In2BPAs2 (I-4m2) | SevenNet-0 (machine-learned potential) (remark: without LO-TO splitting) | highest zone-center phonon frequency: 660 cm-1
hcp Sc (P63/mmc) | PET-OMAD-S (machine-learned potential) | volume: 23.6 Å³/atom; vs experiment: volume = 24.81 Å³/atom (diffraction)
cristobalite-like boron orthophosphate, (100) biaxial strain, ε = +3% | PET-OMAD-S+D3(BJ) (machine-learned potential) | energy relative to the unstrained cell: 11.27 meV/atom | mean in-plane stress, positive in tension: 5.551 GPa
trigonal lanthanum oxyselenide (#164), under uniaxial strain of +2.25% in the [0001] direction, other dimensions fixed | PBEsol | hole mass (harmonic mean over directions): 0.900 m_e | energy relative to the unstrained cell: 4.918 meV/atom | uniaxial stress, positive in tension: 3.596 GPa